Cu4Ni2Y in I4/mmm; r²SCAN (remark: doubtful); ab-plane electron-phonon resistivity at room temperature: 10.66 uOhm cm
BaLa3Al8 in P3m1; r²SCAN; ab-plane electron-phonon resistivity at room temperature: 77.29 uOhm cm; ρph(300 K) along c: 72.55 uOhm cm; electron-phonon coupling constant λ: 0.695; mean free path of electrons at room temperature: 2.889 nm
InNTi2 MAX phase; PBEsol; ab-plane electron-phonon resistivity at room temperature: 31.84 uOhm cm; ρph(300 K) along c: 32.09 uOhm cm; electron-phonon coupling constant λ: 0.411; mean free path of electrons at room temperature: 7.642 nm
B2V3 in P4/mbm; PBEsol; ab-plane electron-phonon resistivity at room temperature: 11.30 uOhm cm; ρph(300 K) along c: 6.587 uOhm cm; electron-phonon coupling constant λ: 0.169; mean free path of electrons at room temperature: 15.75 nm; vs measured: resistivity 19 μΩ cm
GaMo2Ta in P4/mmm; r²SCAN; ab-plane electron-phonon resistivity at room temperature: 38.50 uOhm cm; ρph(300 K) along c: 15.22 uOhm cm; electron-phonon coupling constant λ: 0.420; mean free path of electrons at room temperature: 5.274 nm
TiW2N3 in R32; PBEsol; ab-plane electron-phonon resistivity at room temperature: 19.95 uOhm cm; ρph(300 K) along c: 25.55 uOhm cm; electron-phonon coupling constant λ: 0.427; mean free path of electrons at room temperature: 6.360 nm
GaRh2Ta in P4/mmm, on the lattice of VRh2Ga; r²SCAN; ab-plane electron-phonon resistivity at room temperature: 8.517 uOhm cm; ρph(300 K) along c: 7.576 uOhm cm; electron-phonon coupling constant λ: 0.403; mean free path of electrons at room temperature: 14.79 nm
BaPt2Al2 in I4/mmm; r²SCAN; ab-plane electron-phonon resistivity at room temperature: 11.49 uOhm cm; ρph(300 K) along c: 40.01 uOhm cm; electron-phonon coupling constant λ: 0.348; mean free path of electrons at room temperature: 9.794 nm
V3Nb in P4/mmm, on the lattice of V3W; PBEsol; ab-plane electron-phonon resistivity at room temperature: 29.82 uOhm cm; ρph(300 K) along c: 28.06 uOhm cm; electron-phonon coupling constant λ: 1.626; mean free path of electrons at room temperature: 1.504 nm
Hf2CB in I41/amd, on the lattice of Hf2CN; r²SCAN; ab-plane electron-phonon resistivity at room temperature: 5.289 uOhm cm; ρph(300 K) along c: 9.825 uOhm cm; electron-phonon coupling constant λ: 0.265; mean free path of electrons at room temperature: 18.07 nm
MgPd6W in P4/mmm; PBEsol (remark: doubtful); ab-plane electron-phonon resistivity at room temperature: 32.27 uOhm cm; ρph(300 K) along c: 60.18 uOhm cm; electron-phonon coupling constant λ: 0.131; mean free path of electrons at room temperature: 12.17 nm
Cu5Ge in R32; r²SCAN; ab-plane electron-phonon resistivity at room temperature: 9.454 uOhm cm; ρph(300 K) along c: 8.512 uOhm cm; electron-phonon coupling constant λ: 0.324; mean free path of electrons at room temperature: 12.79 nm
Nb2Pt in I4/mcm, on the lattice of Nb2Co; PBEsol; ab-plane electron-phonon resistivity at room temperature: 51.05 uOhm cm; ρph(300 K) along c: 53.09 uOhm cm; electron-phonon coupling constant λ: 0.826; mean free path of electrons at room temperature: 2.038 nm
C3HfN3Zr5 in P3m1, on the lattice of HfNb5C3N3; r²SCAN; ab-plane electron-phonon resistivity at room temperature: 21.65 uOhm cm; ρph(300 K) along c: 18.10 uOhm cm; electron-phonon coupling constant λ: 0.304; mean free path of electrons at room temperature: 10.70 nm
Al2IrRu3Ti2 in I-4m2; r²SCAN; ab-plane electron-phonon resistivity at room temperature: 18.76 uOhm cm; ρph(300 K) along c: 12.93 uOhm cm; electron-phonon coupling constant λ: 0.230; mean free path of electrons at room temperature: 9.723 nm
SiTiY in P4/nmm; r²SCAN; ab-plane electron-phonon resistivity at room temperature: 53.31 uOhm cm; ρph(300 K) along c: 113.7 uOhm cm; electron-phonon coupling constant λ: 0.362; mean free path of electrons at room temperature: 3.207 nm
AsCV2 MAX phase; r²SCAN; ab-plane electron-phonon resistivity at room temperature: 35.50 uOhm cm; ρph(300 K) along c: 22.20 uOhm cm; electron-phonon coupling constant λ: 0.484; mean free path of electrons at room temperature: 4.334 nm; vs measured: resistivity 64 μΩ cm (211 MAX phase, 300 K)
Al3LaPt in I4mm, on the lattice of SrPtAl3; PBEsol; ab-plane electron-phonon resistivity at room temperature: 26.42 uOhm cm; ρph(300 K) along c: 38.00 uOhm cm; electron-phonon coupling constant λ: 0.472; mean free path of electrons at room temperature: 6.031 nm
CuY3Zn2 in P-3m1, on the lattice of Y3AuZn2; r²SCAN; ab-plane electron-phonon resistivity at room temperature: 60.81 uOhm cm; ρph(300 K) along c: 76.92 uOhm cm; electron-phonon coupling constant λ: 0.726; mean free path of electrons at room temperature: 2.484 nm
SrLaZn2Sb2 in P-3m1, on the lattice of SrLaCu2Sb2; r²SCAN; ab-plane electron-phonon resistivity at room temperature: 65.49 uOhm cm; ρph(300 K) along c: 69.95 uOhm cm; electron-phonon coupling constant λ: 0.598; mean free path of electrons at room temperature: 3.426 nm
GeNiZr4 in I422; r²SCAN; ab-plane electron-phonon resistivity at room temperature: 120.0 uOhm cm; ρph(300 K) along c: 74.23 uOhm cm; electron-phonon coupling constant λ: 0.722; mean free path of electrons at room temperature: 1.793 nm
CHf2In MAX phase, at 8 GPa; PBEsol; ab-plane electron-phonon resistivity at room temperature: 8.160 uOhm cm; ρph(300 K) along c: 37.93 uOhm cm; electron-phonon coupling constant λ: 0.155; mean free path of electrons at room temperature: 17.31 nm; vs measured: CHf2In (P63/mmc) at ambient pressure: resistivity 20 μΩ cm (polycrystal, 295 K)
HfInNTi in P-3m1; r²SCAN; ab-plane electron-phonon resistivity at room temperature: 28.16 uOhm cm; ρph(300 K) along c: 75.33 uOhm cm; electron-phonon coupling constant λ: 0.375; mean free path of electrons at room temperature: 7.145 nm
BaSrCuGe in R3m; r²SCAN; ab-plane electron-phonon resistivity at room temperature: 43.03 uOhm cm; ρph(300 K) along c: 213.1 uOhm cm; electron-phonon coupling constant λ: 0.335; mean free path of electrons at room temperature: 5.981 nm